Ca$_{2}$SnTiO$_{6}$ [Pmm2] by SevenNet-l3i5 (machine-learned potential) => energy of formation -2.59 eV/atom
VSnS$_{4}$, two-dimensional (2D) nanosheet, -1% biaxial strain in its plane by PBEsol => work function 5.85 eV
2H β-gallium monoselenide, -2.25% biaxial strain in the (0001) plane by r2SCAN+D3(BJ) => volume 23.7 Å³/atom; vs experiment: unstrained GaSe (P63/mmc): volume 24.13 Å³/atom (diffraction)
Pb$_{6}$W$_{2}$O$_{10}$Br$_{3}$Cl [Amm2], -1% uniaxial strain along [001] by PBE => hole mass (harmonic mean over directions) 0.969 m_e, energy relative to the unstrained cell 0.277 meV/atom, uniaxial stress, positive in tension -0.311 GPa
MoWO$_{6}$ [P4mm], +2.4% biaxial strain in the (110) plane by WC (remark: doubtful: the cells may differ in a second way, such as a distortion that only some of them made, so their differences needn't come from the stated change) => hole mass (harmonic mean over directions) 1.551 m_e, energy relative to the unstrained cell 18.49 meV/atom
W3MoSe7Te [Cm], +1.12% shear strain between [001] and [010] by PBE (remark: doubtful: the k-points may have missed a band edge, or a crossing of bands) => mean electron mass 0.61 m_e
AgCu2Sn [P-6m2], -1.6% biaxial strain in the (0001) plane by r²SCAN => strain normal to the (0001) plane 1.414 %
Ba$_{2}$PbWO$_{6}$ [I4/m] by r²SCAN => calculated smallest direct gap 2.184 eV
RuFe$_{3}$C$_{4}$ [R3], -2.25% biaxial strain in the (11-20) plane, other dimensions held by AM05 (remark: doubtful: the gap is so narrow that the bands may be inverted) => hole mass (harmonic mean over directions) 2.483 m_e
ZnSn5O6 [P4mm] by PBE+D3(BJ) => density 6.040 g/cm³, mean distance to the nearest neighbour 2.185 Å, lattice constant a 3.862 Å, lattice constant c 13.91 Å, mean distance from the Zn site to its 4 nearest neighbours 2.004 Å
InAuS3 [Cc], +1.5% biaxial strain in the (001) plane by PBEsol => lattice constant a 5.971 Å, lattice constant b 12.81 Å, lattice constant c 6.389 Å, density 5.715 g/cm³, mean distance to the nearest neighbour 2.398 Å, shortest distance from S to its first shell of neighbours 2.345 Å
TiIrAl [P3m1] by PBEsol => density of states within about 0.2 eV of the Fermi level 1.009 states/eV per atom, mean Fermi velocity 2.659 10⁵ m/s
ZrI4 [P-43m] by rev-vdW-DF2 => lowest optical phonon at the zone centre (negative if imaginary) 37.02 cm⁻¹
ZrMo3N4 [P-3m1], +3.38% shear strain between [1-100] and [0001] by r²SCAN => mean distance to the nearest neighbour 2.158 Å, shortest distance from Mo to its first shell of neighbours 2.143 Å, longest distance from Mo to its first shell of neighbours 2.237 Å
Mo$_{2}$CoNiSi$_{2}$ [R$\bar{3}$m] by r²SCAN => density of states within about 0.2 eV of the Fermi level 0.599 states/eV per atom
YScAlN$_{3}$ [Cmmm] by PET-OMat-S (machine-learned potential) => lowest optical phonon at the zone centre (negative if imaginary) -237.6 cm⁻¹
Ba$_{2}$ZrTiO$_{6}$ [P4mm], -1% biaxial strain in the (110) plane by PET-OMAD-S (machine-learned potential) => volume 13.5 Å³/atom
Lu$_{4}$Co$_{3}$Al$_{16}$ [P4/mmm] by PBE => net moment 0.00 μB/atom
SrSiCS, two-dimensional (2D) nanosheet by LDA => calculated band gap 0.00 eV
MgSnZn$_{2}$O$_{4}$ [P$\bar{4}$2m], -0.8% uniaxial strain along [001] by PBE => energy relative to the unstrained cell 0.167 meV/atom
ScBiAl$_{2}$O$_{6}$ [P$\bar{3}$m1] by r²SCAN => mean electron mass 0.46 m_e
scandium(III) phosphate [P3$_{1}$21], at 15 GPa by PBEsol => calculated smallest direct gap 3.689 eV
BaHg$_{2}$Si$_{2}$Se$_{7}$ [Pc] by PBE (remark: doubtful: it includes the strain energy of another functional's geometry) => energy of formation -0.57 eV/atom
Sn$_{2}$GeSi$_{3}$N$_{8}$ [Pm], -2.4% uniaxial strain along [001] by PBE+D3 => mean electron mass 0.33 m_e
cubic Laves phase LuAl$_{2}$ by AM05 => density of states within about 0.2 eV of the Fermi level 0.610 states/eV per atom
ZnIn2S4, sheet, +2.4% biaxial strain in its plane by r²SCAN (remark: doubtful) => work function 4.37 eV
InBi [F-43m] by PBE (remark: doubtful: it includes the strain energy of another functional's geometry) => energy relative to the P4/nmm structure 11.29 meV/atom
LuScAl$_{2}$O$_{6}$ [P2$_{1}$/c] by MACE-MPA-0 (machine-learned potential) => lowest optical phonon at the zone centre (negative if imaginary) -117.5 cm⁻¹
bismuth tellurium chloride [P6$_{3}$mc], +1.5% biaxial strain in the (0001) plane by PBE+D3(BJ) => lowest optical phonon at the zone centre (negative if imaginary) 20.03 cm⁻¹
MoW3S2Se6, sheet, -1% biaxial strain in its plane by PBE (remark: doubtful) => ionization energy 5.35 eV
GaAl$_{3}$O$_{6}$ [R$\bar{3}$], +2% biaxial strain in the (0001) plane by PBEsol => volume 9.7 Å³/atom
SnTe, sheet by PBEsol (remark: doubtful) => hole mass (harmonic mean over directions) 0.041 m_e